Computed values

Formula	Symmetry	Case	Functional	Remark	Result	measured
Tl2Al2TeSe3	P3m1	-	PBEsol	-	DOS near EF (about ±0.2 eV) 0.120 states/eV per atom; GH 22.98 GPa; VRH Young's modulus 59.61 GPa; C11 76.35 GPa; C12 30.73 GPa; C13 37.70 GPa	-
Ga2AlAu3O6	C2/m	-	HSE06	doubtful	mh* (harmonic average over directions) 0.366 m₀	-
SnWO4	Pnna	(100) biaxial strain, ε = +0.75%	HSE06	-	lattice constant a 5.632 Å; unit-cell parameter b 11.79 Å; unit-cell parameter c 5.068 Å; mass density 7.235 g/cm3; nearest-neighbor distance averaged over all atoms 1.883 Å; minimum distance from Sn to its nearest neighbors 2.191 Å	SnWO4 (Pnna): a = 5.627, b = 11.649, c = 4.997 Å (diffraction, on the paper's own axes)
InCuPdHf	F-43m	(110) biaxial strain, ε = +3%	PBEsol	-	min. optical phonon freq. at Γ (imag. as negative) 82.79 cm-1	-